| Crystal | Symmetry | Case | Theory | Remark | Volume per atom [Å³/atom] | expt. |
|---|---|---|---|---|---|---|
| KLaH2 | P-3m1 | - | DFT (PBEsol) | - | 19 | - |
| Ta3AlC2 | P63/mmc | +2.4% biaxial strain in the (0001) plane | MACE-MPA-0 (machine-learned potential) | - | 14 | unstrained Ta3AlC2 (P63/mmc): volume 13.18 Å³/atom (293 K, diffraction) |
| Nb5MoN6 | P-6m2 | -1% biaxial strain in the (0001) plane | DFT-LDA | - | 10 | - |
| Al2BP3 | P3m1 | - | MACE-MPA-0 (machine-learned potential) | - | 18 | - |
| Cd3PbSe4 | Pm-3m | - | DFT (PBE) | - | 25 | - |
| KLiO8I2 | R-3m | - | DFT (PBEsol) | - | 16 | - |
| HgZnSe2 | P3m1 | P3m1 order with 38% unlike pairs | DFT (PBEsol) | - | 26 | - |
| TiTaMo4 | Amm2 | +2.4% uniaxial strain along [001] | EAM (force field) | - | 16 | - |
| BaSnPb2O6 | P4/mmm | - | DFT (PBEsol) | - | 15 | - |
| CdZnS2 | R3m | - | MACE-MPA-0+D3(BJ) (machine-learned potential) | - | 22 | - |
| Sc3InN4 | R-3m | - | CHGNet 0.3.0 (machine-learned potential) | - | 12 | - |
| KLaZr2O6 | Pmm2 | - | DFT (PBE) | - | 15 | - |
| Co3Ni3Cd2C2 | P4mm | - | PET-OMat-S (machine-learned potential) | - | 11 | - |
| Cd2SSe | R3m | - | SCAN | - | 27 | - |
| Cr2Br5 | C2/c | - | MACE-MPA-0 (machine-learned potential) | - | 28 | - |
| rhombohedral BaTiO3 | R3m | -4.5% uniaxial strain along [0001] | rigid-ion Morse (force field) | doubtful | 12 | unstrained BaTiO3 (R3m): volume 12.83 Å³/atom (diffraction) |
| Pt2CuAl | P4/mmm | +0.5% biaxial strain in the (100) plane | EAM (force field) | - | 14 | - |
| Mg2GeO4 | P-3m1 | - | rigid-ion Morse (force field) | - | 11 | Mg2GeO4 (Fd-3m): volume 10.01 Å³/atom (diffraction) |
| Sr3Rh2S7 | I4/mmm | - | PET-OMat-S (machine-learned potential) | - | 22 | - |
| AsGa2AlP4 | P-4m2 | - | PET-OMAD-S (machine-learned potential) | - | 21 | - |
| Ba2Al4AsP3 | P21 | -1% uniaxial strain along [100] | DFT (PBE) | - | 25 | - |
| LiTlCl3 | Fm-3m | - | MACE-MPA-0 (machine-learned potential) | - | 34 | - |
| CuAlNBr | I212121 | -0.8% biaxial strain in the (001) plane | DFT (PBEsol) | - | 16 | - |
| NbCoPb | F-43m | +4.5% biaxial strain in the (110) plane | PET-OMAD-S (machine-learned potential) | - | 19 | - |
| Zn5S3Se2 | I-4m2 | - | PET-OMAD-S (machine-learned potential) | - | 20 | - |
| Ag2InSn | P3m1 | +1% biaxial strain in the (0001) plane | DFT (PBEsol) | - | 21 | - |
| SrCaSTe | R3m | - | rVV10 | - | 30 | - |
| Na3LiS4 | P3m1 | -2% biaxial strain in the (0001) plane | PBEsol+D3(BJ) | - | 19 | - |
| Al4PSb3 | P-4m2 | - | DFT (r2SCAN) | - | 27 | - |
| cubic calcium zirconium oxide | - | at 1.5 GPa | DFT (r2SCAN) | - | 14 | CaZrO3 (Pm-3m) at ambient pressure: volume 12.99 Å³/atom (diffraction) |
| Ni2AgInBi | P3m1 | - | SevenNet-0 (machine-learned potential) | - | 19 | - |
| BiSb3Se2Te4 | R3m | -3% biaxial strain in the (0001) plane | PBE+D3(BJ) | - | 29 | - |